Simulation summary

Calculations on AgO (#131) with DFT-PBEsol (remark: doubtful) yield a heat of formation of -0.2 eV per atom. In experiments on AgO (P21/c), the formation enthalpy is -12 kJ/mol, or -0.063 eV per atom (at 298 K).
Calculations on a Cl atom occupying an O lattice site (Cl$_\text{O}$) (site 6 of 8) in HfTiV$_2$O$_8$ (#6) (Cl doping level: 6.25%) with DFT-PBEsol yield a mean density of states in a window of roughly ±0.4 eV centred on E$_F$ of 0.275 states/eV per atom, a spin polarisation in the vicinity of the Fermi level of 93.67 %, a M$_{tot}$ per cell of 4.998 Bohr magnetons and a maximum local spin moment of 1.540 Bohr magnetons.
With revTPSS, we obtain for Pb$_2$TiSnO$_6$ (#107) (remark: doubtful: it includes the strain energy of another functional's geometry) a heat of formation of -1.8 eV per atom.
With DFT-PBEsol, we obtain for the (010) surface of Al2GaAs3 (Imm2) (6.1 Å film) an ionisation energy of 5.2 eV.